| crystal | space group | case | theory | remark | result | measured |
|---|---|---|---|---|---|---|
| KRb3Ni2O4 | Amm2 | -1.2% biaxial strain in the (001) plane | PBE | - | unit-cell parameter a 5.863 Å; b-axis lattice constant 5.869 Å; length of lattice vector c 13.16 Å; D_calc 3.497 g/cm3; mean nearest-neighbor separation 2.177 Å; distance from oxygen to the closest atom in its first coordination shell 1.697 Å | - |
| brookite TiO2 | - | ε_biax = +0.8% in the (010) plane | Buckingham (force field) | - | volume 10.6 Å^3/atom | unstrained TiO2 (Pbca): volume = 10.72 Å³/atom (diffraction) |
| BiCl | C2/m, #12 | - | r²SCAN0 | - | calculated bandgap energy 1.80 eV | - |
| delafossite CuTaN2 | - | ε_biax = -1.6% in the (10-10) plane | RPBE+U | doubtful | electron effective mass m* 0.41 m0 | - |